Simulation summary

NbOCl₂Br (No. 12), at p = 8 GPa by PET-OMat-S+D3(BJ) (machine-learned potential) → lowest optical phonon at the zone centre (negative if imaginary) 41.96 cm⁻¹
InBiSnS (No. 160) by PET-OMat-S (machine-learned potential) → formation energy -0.1 eV/atom
Ta₃Ni (No. 223) by DFT-r2SCAN → highest zone-centre vibration of the computed cell 273.6 cm⁻¹
TaMoS₃Te (No. 156) by rev-vdW-DF2 → volume 21 Å³/atom
In3C2 (R-3m) by DFT-r2SCAN → volume 16 Å³/atom
MgZnHfO₄ (No. 74) by AM05+U → theoretical smallest direct gap 3.511 eV
In3GaAlN5 (R3m), -1.5% biaxial strain in the (10-10) plane by GW (G0W0@HSE06) → theoretical smallest direct gap 1.318 eV
AlAsGeSe (No. 156) by optB88-vdW → volume 25 Å³/atom
MgZrZn₂ (No. 123) by PET-MAD-S 1.6 (machine-learned potential) → elastic constant C44 64.32 GPa, Poisson's ratio (Hill average) 0.299, longitudinal speed of sound in a polycrystal 4.606 km/s, transverse speed of sound in a polycrystal 2.467 km/s, elastic Debye temperature 313.3 K
NaC₂O₂ (No. 12) by DFT-PBEsol (remark: without LO-TO splitting) → highest zone-center phonon 1818 cm-1
Al₂TeSe₄ (No. 87), under biaxial strain of +1% in the (001) plane by DFT-PBEsol → energy relative to the unstrained cell 0.524 meV/atom, mean in-plane stress, positive in tension 0.395 GPa
Ba₂Sb₂O₇ (No. 74) by DD-RSH-CAM → theoretical band gap 4.5 eV
CaTaIr2Al (I-4m2) by HSE12s → theoretical band gap 0.0 eV
PdCu (No. 12), fixed PdAu cell by DFT-r2SCAN → lowest optical phonon at the zone centre (negative if imaginary) 64.87 cm⁻¹
Mg₂ScCu₃ (No. 123) by DFT-r2SCAN → lowest optical phonon at the zone centre (negative if imaginary) 100.8 cm⁻¹
zinc germanate (No. 121) by rSCAN (remark: doubtful: it includes the strain energy of another functional's geometry) → formation energy -1.7 eV/atom
ZnAlBO₄ (No. 82), under biaxial strain of -1.6% in the (001) plane by vdW-DF3-opt1 → energy relative to the unstrained cell 3.116 meV/atom, mean in-plane stress, positive in tension -2.854 GPa
Pt2CuAl (P4/mmm) by HISS → volume 14 Å³/atom
SnGe₄SiN₈ (No. 160) by DFT-r2SCAN → lowest optical phonon at the zone centre (negative if imaginary) 123.8 cm⁻¹, mean lattice thermal conductivity at 300 K 27.03 W/(m K), lattice thermal conductivity across the c axis at 300 K 26.61 W/(m K), lattice thermal conductivity along the c axis at 300 K 27.87 W/(m K), mean lattice thermal conductivity at 300 K with a single isotope of each element 28.19 W/(m K)
Mo₃CuAl₂ (No. 38) by DFT-HSE06 → density of states within about 0.2 eV of the Fermi level 0.570 states/eV per atom
CaLaAuCu (No. 38) by DFT-r2SCAN → density of states within about 0.2 eV of the Fermi level 0.709 states/eV per atom, mean Fermi velocity 4.111 10⁵ m/s
B₂NP (No. 115) by GW (G0W0@r2SCAN) → theoretical smallest direct gap 2.419 eV
Na₂RaSiS₄ (No. 121) by DFT-PBEsol → static dielectric constant 10
Ti₂Sn (No. 194) by DFT-r2SCAN → lattice constant a 4.730 Å, lattice constant c 5.621 Å, density 6.540 g/cm³, mean distance to the nearest neighbour 2.757 Å, shortest distance from Ti to its first shell of neighbours 2.731 Å, longest distance from Ti to its first shell of neighbours 3.071 Å [measured: a = 4.65 Å (hP6)]
copper(I) phosphide (No. 182) by vdW-DF-C09 → volume 14 Å³/atom [measured: Cu3P (P63cm): volume = 12.61 Å³/atom (diffraction)]
HfPt₂Ag (No. 139) by DFT-PBEsol → bulk modulus 214 GPa
Ti₃ZnO (No. 194) by DFT-PBEsol → lowest optical phonon at the zone centre (negative if imaginary) -130.4 cm⁻¹
Mg2CdZnO4 (P-4m2), +0.5% uniaxial strain along [001] by DFT-HSE06 → theoretical band gap 2.9 eV
Rh₅Pt (No. 65) by DFT-PBEsol → formation energy 0.0 eV/atom
BaAg₂GeSSe₃ (No. 1) by DFT-r2SCAN → lowest optical phonon at the zone centre (negative if imaginary) 35.73 cm⁻¹
rubidium chloride (No. 194) by RPA@r2SCAN → formation energy -2.2 eV/atom [measured: RbCl (Fm-3m): formation enthalpy = -435.4 kJ/mol (298 K)]
AlNbO4 (F-43m) by MACE-MPA-0 (machine-learned potential) → shear modulus (Hill average) 17.30 GPa, Young's modulus (Hill average) 48.46 GPa, elastic constant C11 96.08 GPa, elastic constant C12 73.60 GPa, elastic constant C44 23.10 GPa, Poisson's ratio (Hill average) 0.400